First-principles data

TiW (P4/mmm)
functional: GGA-PBE
lattice constant a: 2.679 Å
lattice constant c: 4.606 Å
density: 11.64 g/cm³
mean distance to the nearest neighbour: 2.679 Å
shortest distance from W to another atom: 2.679 Å

ordered Cd0.2Zn0.8S0.8Se0.2 (R3m), uniaxially strained by -3.6% along [11-20]
functional: GGA-PBEsol
lattice constant a: 3.893 Å
lattice constant c: 48.35 Å
density: 4.684 g/cm³
mean distance to the nearest neighbour: 2.341 Å
shortest distance from Zn to its first shell of neighbours: 2.306 Å
longest distance from Zn to its first shell of neighbours: 2.432 Å

ordered W0.5Mo0.5S2, two-dimensional (2D) nanosheet
functional: DFT-LDA
lattice constant a: 3.127 Å
lattice constant b: 5.417 Å
mean distance to the nearest neighbour: 2.385 Å
height between the outermost atoms: 3.119 Å
shortest distance from S to its first shell of neighbours: 2.383 Å
longest distance from S to its first shell of neighbours: 2.388 Å

MgSnSSe (P-6m2), pressure: 4.5 GPa
functional: rev-vdW-DF2
lattice constant a: 3.939 Å
lattice constant c: 15.91 Å
density: 3.946 g/cm³
mean distance to the nearest neighbour: 2.510 Å
shortest distance from Mg to its first shell of neighbours: 2.295 Å
longest distance from Mg to its first shell of neighbours: 2.295 Å

ordered Ta0.5Nb0.5VSi2 (Pmmm), pressure: 8 GPa
functional: GGA-PBEsol
lattice constant a: 3.339 Å
lattice constant b: 4.310 Å
lattice constant c: 7.508 Å
density: 7.501 g/cm³
mean distance to the nearest neighbour: 2.511 Å
shortest distance from Si to its first shell of neighbours: 2.509 Å

TiNbO4 (I-4m2)
functional: GGA-PBEsol
lattice constant a: 3.902 Å
lattice constant c: 9.570 Å
density: 4.668 g/cm³
mean distance to the nearest neighbour: 1.987 Å
shortest distance from O to its first shell of neighbours: 1.987 Å
longest distance from O to its first shell of neighbours: 2.013 Å

CrAlB3 (Cm), ε_biax = -3% in the (001) plane
functional: GGA-PBEsol
lattice constant a: 7.092 Å
lattice constant b: 2.852 Å
lattice constant c: 4.746 Å
density: 4.345 g/cm³
mean distance to the nearest neighbour: 1.904 Å
shortest distance from Al to its first shell of neighbours: 2.174 Å

tetragonal CaTiO3 (I4/mcm), ε_biax = -2.4% in the (001) plane
functional: r²SCAN
lattice constant a: 5.243 Å
lattice constant c: 7.921 Å
density: 4.146 g/cm³
mean distance to the nearest neighbour: 2.027 Å
shortest distance from Ti to its first shell of neighbours: 1.914 Å
longest distance from Ti to its first shell of neighbours: 1.980 Å
experiment: unstrained CaTiO3 (perovskite, Pnma): density = 4 g/cm³ (approximate); unstrained CaTiO3 (tetragonal I4/mcm): a = 5.498, c = 7.783 Å (high-temperature phase, above 1498 K transition)

MnNBr (P-6m2), pressure: 3 GPa
functional: rVV10
remark: not the ground state
lattice constant a: 3.489 Å
lattice constant c: 10.02 Å
density: 4.681 g/cm³
mean distance to the nearest neighbour: 2.114 Å
shortest distance from Mn to its first shell of neighbours: 2.117 Å
longest distance from Mn to its first shell of neighbours: 2.653 Å

RuPdSi4 (R-3m), -0.5% biaxial strain in the (0001) plane
functional: GGA-PBE
lattice constant a: 3.874 Å
lattice constant c: 43.23 Å
density: 5.672 g/cm³
mean distance to the nearest neighbour: 2.453 Å
shortest distance from Si to its first shell of neighbours: 2.403 Å
longest distance from Si to its first shell of neighbours: 2.672 Å

TaNb2N3 (Amm2)
functional: GGA-PBEsol
lattice constant a: 2.862 Å
lattice constant b: 2.931 Å
lattice constant c: 15.23 Å
density: 10.62 g/cm³
mean distance to the nearest neighbour: 2.210 Å

ordered Mo0.5W0.5S0.5Se1.5 (P3m1), uniaxially strained by +3% along [0001]
functional: rev-vdW-DF2
lattice constant a: 3.265 Å
lattice constant c: 13.26 Å
density: 7.444 g/cm³
mean distance to the nearest neighbour: 2.503 Å
shortest distance from Se to its first shell of neighbours: 2.541 Å
longest distance from Se to its first shell of neighbours: 2.542 Å

alpha-Si3N4 (P31c), +1% biaxial strain in the (11-20) plane
functional: GGA-PBEsol
lattice constant a: 7.817 Å
lattice constant c: 5.690 Å
density: 3.121 g/cm³
mean distance to the nearest neighbour: 1.738 Å
shortest distance from N to its first shell of neighbours: 1.733 Å
longest distance from N to its first shell of neighbours: 1.763 Å
experiment: unstrained Si3N4 (α, P31c): a = 7.748, c = 5.617 Å (polycrystal, X-ray diffraction), density = 3.2 g/cm³ (ceramic, hot pressed)

Li2CdSn (P-6m2)
functional: r²SCAN
lattice constant a: 4.429 Å
lattice constant c: 4.943 Å
density: 4.845 g/cm³
mean distance to the nearest neighbour: 2.632 Å

HfMoO5 (Pm)
functional: GGA-PBE
lattice constant a: 3.965 Å
lattice constant b: 3.796 Å
lattice constant c: 6.564 Å
density: 6.037 g/cm³
mean distance to the nearest neighbour: 1.889 Å
β of the conventional cell: 99.34 °

LaPrCl6 (P-6), ε_biax = +2.4% in the (0001) plane
functional: GGA-PBEsol
lattice constant a: 7.583 Å
lattice constant c: 4.167 Å
density: 3.941 g/cm³
mean distance to the nearest neighbour: 2.871 Å
shortest distance from Pr to its first shell of neighbours: 2.856 Å
longest distance from Pr to its first shell of neighbours: 2.981 Å

InVP2Br2 (P-6m2), uniaxially strained by -3% along [1-100]
functional: PBE+D3(BJ)
lattice constant a: 3.602 Å
lattice constant c: 11.76 Å
density: 4.757 g/cm³
mean distance to the nearest neighbour: 2.594 Å
shortest distance from V to its first shell of neighbours: 2.373 Å
longest distance from V to its first shell of neighbours: 2.391 Å

ordered GeS0.25Se0.75 (Pm), uniaxially strained by -2.25% along [010]
functional: rev-vdW-DF2
lattice constant a: 4.470 Å
lattice constant b: 3.753 Å
lattice constant c: 10.87 Å
density: 5.097 g/cm³
mean distance to the nearest neighbour: 2.533 Å
shortest distance from Ge to its first shell of neighbours: 2.447 Å

PtNiGeSi (Pm), ε_biax = -2% in the (100) plane
functional: GGA-PBEsol
lattice constant a: 5.599 Å
lattice constant b: 3.404 Å
lattice constant c: 5.758 Å
density: 10.73 g/cm³
mean distance to the nearest neighbour: 2.339 Å
shortest distance from Pt to its first shell of neighbours: 2.372 Å

HfNb2N3 (P2/m)
functional: r²SCAN
lattice constant a: 5.484 Å
lattice constant b: 3.138 Å
lattice constant c: 7.674 Å
density: 10.22 g/cm³
mean distance to the nearest neighbour: 2.199 Å
β of the conventional cell: 90.13 °

alpha-Ga2O3, uniaxially strained by -2% along [0001]
functional: GGA-PBEsol
lattice constant a: 5.030 Å
lattice constant c: 13.19 Å
density: 6.463 g/cm³
mean distance to the nearest neighbour: 1.928 Å
shortest distance from Ga to its first shell of neighbours: 1.928 Å
longest distance from Ga to its first shell of neighbours: 2.075 Å
experiment: unstrained Ga2O3 (corundum, R-3c): density = 6.44 g/cm³ (calculated from unit cell); unstrained Ga2O3 (α (corundum type), R-3c): a = 4.979, c = 13.429 Å (297 K, X-ray diffraction)

ScGaO3 (R3c), pressure: 7.5 GPa
functional: GGA-PBE
lattice constant a: 5.162 Å
lattice constant c: 13.66 Å
density: 5.142 g/cm³
mean distance to the nearest neighbour: 1.955 Å
shortest distance from Sc to its first shell of neighbours: 2.047 Å
longest distance from Sc to its first shell of neighbours: 2.169 Å

InGaZnO4 (R3m), ε_biax = -1.2% in the (0001) plane
functional: GGA-PBEsol
lattice constant a: 3.278 Å
lattice constant c: 26.10 Å
density: 6.440 g/cm³
mean distance to the nearest neighbour: 1.980 Å
shortest distance from Zn to its first shell of neighbours: 1.967 Å
longest distance from Zn to its first shell of neighbours: 1.985 Å
experiment: InGaZnO4 (amorphous): density = 5.9 g/cm³ (film, X-ray reflectivity)

Na3Fe3TeO8 (C2/m)
functional: PBE+U
lattice constant a: 10.99 Å
lattice constant b: 6.225 Å
lattice constant c: 6.600 Å
β of the conventional cell: 123.1 °

Li2Mn3GaO8 (R-3m), pressure: 16 GPa
functional: r²SCAN
lattice constant a: 5.538 Å
lattice constant c: 13.94 Å
density: 5.064 g/cm³
mean distance to the nearest neighbour: 1.860 Å
shortest distance from Ga to its first shell of neighbours: 1.941 Å
longest distance from Ga to its first shell of neighbours: 1.941 Å

ordered Hf0.5Zr0.5O2 (Pc), uniaxially strained by -0.5% along [001]
functional: GGA-PBE
lattice constant a: 5.109 Å
lattice constant b: 5.082 Å
lattice constant c: 5.268 Å
density: 8.102 g/cm³
mean distance to the nearest neighbour: 2.073 Å
shortest distance from Hf to its first shell of neighbours: 2.045 Å

ordered W0.75Mo0.25Se2 (P-6m2)
functional: rev-vdW-DF2
lattice constant a: 3.302 Å
lattice constant c: 26.16 Å
density: 8.599 g/cm³
mean distance to the nearest neighbour: 2.544 Å
shortest distance from W to its first shell of neighbours: 2.546 Å
longest distance from W to its first shell of neighbours: 2.546 Å

olivine LiFePO4, ε_biax = -3% in the (001) plane
functional: GGA-PBEsol
remark: not the ground state
lattice constant a: 9.923 Å
lattice constant b: 5.786 Å
lattice constant c: 4.780 Å
density: 3.818 g/cm³
mean distance to the nearest neighbour: 1.683 Å
shortest distance from P to its first shell of neighbours: 1.530 Å
experiment: LiFePO4 (olivine, Pnma): a = 10.324, b = 6.004, c = 4.694 Å (powder, Pnma setting, X-ray diffraction, on the paper's own axes); unstrained LiFePO4 (olivine, Pnma): density = 3.6 g/cm³ (theoretical (X-ray) density)

WNbP2Br2 (P-6m2)
functional: rev-vdW-DF2
lattice constant a: 3.268 Å
lattice constant c: 12.54 Å
density: 7.136 g/cm³
mean distance to the nearest neighbour: 2.561 Å
shortest distance from Br to its first shell of neighbours: 2.660 Å
longest distance from Br to its first shell of neighbours: 2.660 Å

Ge3SSeTe (P3m1), ε_biax = -1.5% in the (11-20) plane
functional: GGA-PBE
lattice constant a: 3.972 Å
lattice constant c: 10.26 Å
density: 5.347 g/cm³
mean distance to the nearest neighbour: 2.672 Å
shortest distance from Se to its first shell of neighbours: 2.661 Å
strain normal to the (11-20) plane: 0.713 %

zinc-blende GaAs (F-43m)
functional: GGA-PBE
lattice constant a: 5.747 Å
density: 5.062 g/cm³
mean distance to the nearest neighbour: 2.489 Å
shortest distance from As to its first shell of neighbours: 2.489 Å
longest distance from As to its first shell of neighbours: 2.489 Å
experiment: a = 5.654 Å (zinc blende, 300 K), density = 5.316 g/cm³ (zincblende, 300 K)

ordered Mg0.5Zn0.5SnO2 (P4mm)
functional: PBE+D3(BJ)
lattice constant a: 3.879 Å
lattice constant c: 7.766 Å
density: 5.557 g/cm³
mean distance to the nearest neighbour: 2.071 Å